{"formula": "ZrSnTe4", "sg": "Cmc21", "xc": "AMSET without the carriers' screening of phonons (r²SCAN's bands fitted to HSE06's, with spin-orbit coupling)", "share of polar phonons in the pure crystal's scattering of electrons at 900 K [%]": 92, "ratio of the best axis's peak power factor with electrons at 900 K by AMSET to the worst axis's at that doping": 5.7, "peak power factor with electrons at 900 K by AMSET along the best axis [μW/(cm K²)]": 27.6, "conductivity with 10¹⁹ electrons per cm³ at 900 K by AMSET [S/cm]": 25, "mobility with 10¹⁹ electrons per cm³ at 900 K by AMSET [cm²/(V s)]": 15}
{"formula": "Ni4Sn", "sg": "Imma", "case": "(103) surface plane", "xc": "r²SCAN", "work function [eV]": 4.40}
{"formula": "InSbSe", "sg": "Pnma", "xc": "r²SCAN+rVV10", "bulk modulus [GPa]": 23}
{"formula": "Ca4Ge4O11", "sg": "P1", "xc": "r²SCAN+rVV10", "net magnetic moment [μB/atom]": 0.00}
{"formula": "Cd4TeSe2S", "sg": "I-42m", "xc": "HSE", "calculated least direct gap [eV]": 1.56}
{"formula": "MgTeO4", "sg": "P21/c", "xc": "HSE", "calculated least direct gap [eV]": 3.44, "calculated band gap with spin-orbit coupling [eV]": 3.45, "density [g/cm³]": 5.38, "energy above competing phases [meV/atom]": -51}
{"formula": "ZrNbAg", "sg": "P4/nmm", "xc": "r²SCAN", "density [g/cm³]": 8.41, "energy above competing phases [meV/atom]": 8, "cohesive energy [eV/atom]": 5.07, "states at Fermi level [per eV per atom]": 0.83}
{"formula": "Cd2GeSe4", "sg": "I-42m", "xc": "r²SCAN+rVV10", "volume [Å³/atom]": 27.9}
{"formula": "Na2Ga2GeS6", "sg": "Fdd2", "xc": "DD-RSH-CAM with spin-orbit coupling", "calculated band gap [eV]": 4.84, "observed": "band gap = 3.1 eV"}
{"formula": "CdBeS2", "sg": "Pna21", "xc": "HSE", "calculated least direct gap [eV]": 3.60, "calculated band gap with spin-orbit coupling [eV]": 3.58}
{"formula": "Hf3PtN", "sg": "Cmcm", "xc": "r²SCAN", "density [g/cm³]": 15.00, "energy above competing phases [meV/atom]": -13, "cohesive energy [eV/atom]": 7.28, "states at Fermi level [per eV per atom]": 0.43}
{"formula": "Ni3In4", "sg": "C2/m", "xc": "r²SCAN", "root-mean-square Fermi velocity [10⁵ m/s]": 6.43, "plasma frequency along a [eV]": 5.10, "plasma frequency along b [eV]": 6.31, "plasma frequency along c [eV]": 4.83}
{"formula": "NbVO5", "sg": "P4/nmm", "xc": "DD-r²SCANH with spin-orbit coupling", "excess of the least direct gap over the band gap by DD-r2SCANH [eV]": 0.00}
{"formula": "Sc6Fe2Cd", "sg": "Immm", "xc": "r²SCAN", "volume [Å³/atom]": 20.9}
{"formula": "Ag2S3", "sg": "Fdd2", "case": "(001) surface plane", "xc": "r²SCAN", "surface energy [J/m2]": 0.22}
{"formula": "BaAgBiSe3", "sg": "P21/c", "xc": "HSE", "net magnetic moment [μB/atom]": 0.00}
{"formula": "CuHgAuSiS4", "sg": "I-4", "case": "(001) surface plane", "xc": "r²SCAN", "surface energy [J/m2]": 0.15}
{"formula": "ZrCu4Al2", "sg": "I4/mmm", "xc": "r²SCAN", "formation energy [eV/atom]": -0.32}
{"formula": "Zr3In", "sg": "P63/mmc", "xc": "r²SCAN, with independent particles", "film's extinction coefficient k at 193 nm": 2.17, "film's refractive index n at 193 nm": 1.91, "thickness for an optical density of 3 at 193 nm [nm]": 49}
{"formula": "AgAuO2", "sg": "P21/c", "case": "temperature: 300", "xc": "HSE", "lattice thermal conductivity along c at 300 K by the Boltzmann equation in HSE06 [W/(m K)]": 12.03}
{"formula": "cristobalite-type BAsO4", "xc": "r²SCAN", "shear modulus [GPa]": 47, "Young's modulus [GPa]": 110}
{"formula": "HfV2O6", "sg": "C2/m", "xc": "harmonic phonons (r²SCAN+U, with PBEsol+U's Born charges)", "lowest optical phonon at Γ (negative if imaginary) by r2SCAN+U [cm⁻¹]": 97, "mean phonon frequency by r2SCAN+U [cm⁻¹]": 393, "zero-point energy by r2SCAN+U [meV per atom]": 73.1, "top of the phonon spectrum by r2SCAN+U [cm⁻¹]": 1043, "mean force constant of O by r2SCAN+U [N/m]": 236, "mean frequency of O's phonons by r2SCAN+U [cm⁻¹]": 440}
{"formula": "Ga4GeSb2Se", "sg": "I-42m", "xc": "Boltzmann equation in r²SCAN", "share of the lattice thermal conductivity that is tunnelling between modes at 300 K by the Boltzmann equation in r2SCAN [%]": 1.24, "ratio of the best direction's lattice thermal conductivity to the worst's at 300 K by the Boltzmann equation in r2SCAN": 1.10, "lattice thermal conductivity in its worst direction at 300 K by the Boltzmann equation in r2SCAN [W/(m K)]": 8.30, "mean width of the phonons, as a share of their frequency, at 300 K by the Boltzmann equation in r2SCAN [%]": 0.89, "mean lattice thermal conductivity in r2SCAN at 300 K [W/(m K)]": 8.9}
{"formula": "Ag2HgSnTeSe3", "sg": "Cm", "xc": "HSE06 with spin-orbit coupling", "linear coefficient of the conduction edge's spin splitting in HSE06 [eV Å]": 2.91, "overall share of the conduction edge's spins on one axis in HSE06 [%]": 99, "excess of the least direct gap over the band gap with spin-orbit coupling in HSE06 [eV]": 0.00, "overall share of the valence edge's spins on one axis in HSE06 [%]": 86, "valley splitting of the valence edge in HSE06 [meV]": 0.000, "share of Rashba's pattern in the conduction edge's spins in HSE06 [%]": 50}
{"formula": "β-MgMoO4", "case": "window: 50 142", "xc": "r²SCAN", "strongest infrared line between 50 and 142 cm⁻¹ [cm⁻¹]": 127, "strength of the strongest infrared line between 50 and 142 cm⁻¹ [km/mol per formula unit]": 4, "strength per volume of all the infrared lines between 50 and 142 cm⁻¹ [km/mol per Å³]": 0.06, "share of the strongest infrared line between 50 and 142 cm⁻¹ in the strength of all [%]": 0.00, "highest vibration at Γ, without the longitudinal shift [cm⁻¹]": 990}
{"formula": "ScZr2Sb", "sg": "Cmcm", "xc": "the Boltzmann equation for a metal (on r²SCAN's electron-phonon coupling, with PBEsol's spin-orbit correction)", "mean free path of electrons at 300 K in r2SCAN, with any correction for spin-orbit coupling [nm]": 3.0, "phonon-limited resistivity at 300 K [μΩ cm]": 76.21, "resistivity at 300 K of a square wire 8 nm wide in r2SCAN, with any correction for spin-orbit coupling [μΩ cm]": 79.9, "Drude lifetime of the electrons at 300 K in r2SCAN, with any correction for spin-orbit coupling [fs]": 9.4, "ratio of the highest to the lowest resistivity by direction in r2SCAN, with any correction for spin-orbit coupling": 1.62, "phonon-limited resistivity at 300 K along the best direction in r2SCAN, with any correction for spin-orbit coupling [μΩ cm]": 63.57}
{"formula": "Zn3BeTe4", "sg": "I-42m", "case": "temperature: 300, grain: 50", "xc": "r²SCAN", "lattice thermal conductivity along c at 300 K by the Boltzmann equation in r2SCAN [W/(m K)]": 13.59, "share of the lattice thermal conductivity in r2SCAN at 300 K that is left in grains of 50 nm [%]": 27.3}
{"formula": "BaGa2SiSe6", "sg": "P1", "xc": "HSE06, on the structure from r²SCANh, of the electrons alone, at long wavelengths", "refractive index in HSE06": 2.421, "birefringence in HSE06": 0.079}
{"formula": "U2NiGe2", "sg": "C2/m", "case": "(001) surface plane", "xc": "r²SCAN", "surface energy [J/m2]": 1.10}
{"formula": "LiGdSn2", "sg": "P4/mmm", "xc": "r²SCAN", "net magnetic moment [μB/atom]": 0.00}
{"formula": "Ca4Al2Si2O11", "sg": "R-3c", "xc": "HSE", "calculated band gap [eV]": 6.58}
{"formula": "Mg3Rh4Sb", "sg": "R-3m", "case": "(0001) surface plane", "xc": "r²SCAN", "surface energy [J/m2]": 1.80}